Computed values

compound  space group  case  theory  remark  cell volume per atom [Å³ per atom]  measured
Ag2HfCl6  R-3  -  rev-vdW-DF2  -  23.9  -
CoNiSi<sub>4</sub>  Pmmn  (100) in-plane biaxial strain of -3%  MACE-MPA-0 (machine-learned potential)  -  12.7  -
2H-WTe<sub>2</sub>  -  -  vdW-DF-cx  -  25.4  -
Cd<sub>2</sub>Be<sub>4</sub>Se<sub>3</sub>Te<sub>3</sub>  P3m1  (0001) in-plane biaxial strain of +0.8%  PET-OMAD-S (machine-learned potential)  -  23.2  -
CoCu<sub>7</sub>  P-6m2  -  EAM (force field)  -  13.1  -
Mo<sub>3</sub>Rh  Pm-3n  -  DFT (r2SCAN)  -  15.3  -
MgCd<sub>2</sub>ZnTe<sub>4</sub>  Pmm2  -  DFT (r2SCAN)  -  33.1  -
LaAsO<sub>4</sub>  I4<sub>1</sub>/amd  (001) in-plane biaxial strain of -3%  hybrid DFT (HSE06)  -  14.4  -
Sc<sub>4</sub>CSeS<sub>2</sub>  P-1  -  DFT (PBEsol)  -  16.6  -
Sn7S3SeTe3  R3m  -  DFT (PBEsol)  -  27.0  -
MoRh3Co2  P-6m2  -  PET-OMat-S (machine-learned potential)  -  13.5  -
TaAsS  P4/nmm  -  DFT (PBEsol)  -  16.6  -
Ga4AlP2As3  Imm2  -  PET-MAD-S 1.6 (machine-learned potential)  -  21.8  -
TiPd<sub>2</sub>  I4/mmm  +3% [100] uniaxial strain  DFT (PBEsol)  -  14.8  -
Nb<sub>3</sub>Co<sub>4</sub>Ge<sub>4</sub>  Immm  -  DFT (PBEsol)  -  13.6  -
Fe<sub>5</sub>Co  P2/m  -  DFT (PBEsol)  -  11.0  -
RuPN  Cm  -  DFT (r2SCAN)  -  11.6  -
AgZn5  Cmmm  -2.25% uniaxial strain along [010]  hybrid DFT (HSE06)  -  15.2  -
Rb2FeSe2  Ibam  -  DFT (r2SCAN)  -  31.9  -
CrTeO6  P4/mmm, No. 123  -  DFT (PBEsol)  -  12.6  -
In<sub>6</sub>GaN<sub>6</sub>Sb  R3m  -  DFT (r2SCAN)  -  17.4  -
Y2C3  I-43d  at 16 GPa  DFT (r2SCAN)  -  12.6  -
SiO<sub>2</sub>  P2<sub>1</sub>2<sub>1</sub>2<sub>1</sub>  (001) in-plane biaxial strain of +0.5%  DFT (PBEsol)  -  15.1  unstrained SiO2 (P212121): volume = 15.57 Å³/atom (diffraction)
TaNb<sub>3</sub>AsP<sub>3</sub>  Cm  pressurized to 5 GPa  DFT (r2SCAN)  -  15.9  -
In4TeS3  P21  -  DFT (PBEsol)  doubtful: it relaxed to a cell whose proportions differ from the given one's by over 8%  25.2  -
MnFeCo<sub>20</sub>Pd<sub>2</sub>  Amm2  -  SevenNet-0 (machine-learned potential)  -  11.3  -
Tl<sub>2</sub>O  R-3m  -  PET-MAD-S 1.6+D3(BJ) (machine-learned potential)  -  23.0  volume = 22.51 Å³/atom (diffraction)
nickel(III) phosphate  #88  under an applied pressure of 6 GPa  hybrid DFT (HSE06)  -  10.5  -
C<sub>8</sub>H<sub>6</sub>N<sub>2</sub>O<sub>2</sub>S<sub>4</sub>  P-1  pressurized to 1.5 GPa  HSE06+D3  -  11.5  C8H6N2O2S4 (P-1) at ambient pressure: volume = 12.81 Å³/atom (298 K, diffraction)
Ru<sub>3</sub>PtNi<sub>2</sub>  P3m1  -  DFT (r2SCAN)  -  13.1  -
TaRhAl<sub>5</sub>  P4/mmm  -  DFT (r2SCAN)  -  16.0  -
Ba<sub>2</sub>SrHgO<sub>4</sub>  P2/m  -  DFT (r2SCAN)  -  19.5  -